Calculated properties

- MnN₂Si (Pna2₁): DFT (r2SCAN) net spin moment 0.00 μ_B/atom
- LaCrTeO6 (P-31c): r2SCAN+U net spin moment 0.00 μ_B/atom
- Ni₄O₈Sr (R-3m): r2SCAN+U net spin moment 0.00 μ_B/atom
- CuGdO₂ (P6₃/mmc): DFT (r2SCAN) net spin moment 0.00 μ_B/atom
- NbO₁₂Ti₅ (C2/m): DFT (r2SCAN) net spin moment 0.05 μ_B/atom
- CeNiSn (Pnma): DFT (r2SCAN) net spin moment 0.00 μ_B/atom
- Mg₃NiO₄ (Pm-3m): r2SCAN+U net spin moment 0.00 μ_B/atom
- MnSc₂Se₄ (Fd-3m): DFT (r2SCAN) net spin moment 0.00 μ_B/atom [experiment: saturation moment per atom = 0.6786 μB (single crystal, in a saturating field, 0.5 K, pulsed-field magnetization to 23 T)]